Simulation summary

## Ca3Al2Si3O12 [Ia-3d]
an optimally tuned hybrid results
theoretical VBM–CBM gap: 8.8 eV

## Na2UTiO6 [R3]
HSE06 results
theoretical VBM–CBM gap: 4.0 eV

## Tl2CdBr2Cl2 [Ama2], (111)-oriented surface
r2SCAN+rVV10 results
γ_surf: 0.2 J m⁻²

## Ba5In [C2/m]
r2SCAN+rVV10 results
shear modulus μ: 8 GPa
E: 18 GPa

## Cu2ZrSn [Fm-3m]
r2SCAN results
theoretical VBM–CBM gap: 0.0 eV

## ScP3O9 [Cc]
HSE06 results
theoretical VBM–CBM gap: 7.3 eV

## cubic GeTe [Fm-3m]
r2SCAN results
mean atomic volume: 27 A^3/atom
lab value: volume = 27.16 Å³/atom (diffraction)

## C6O2F4 [P21/c]
QSGW results
minimum direct band gap (QSGW): 5.68 eV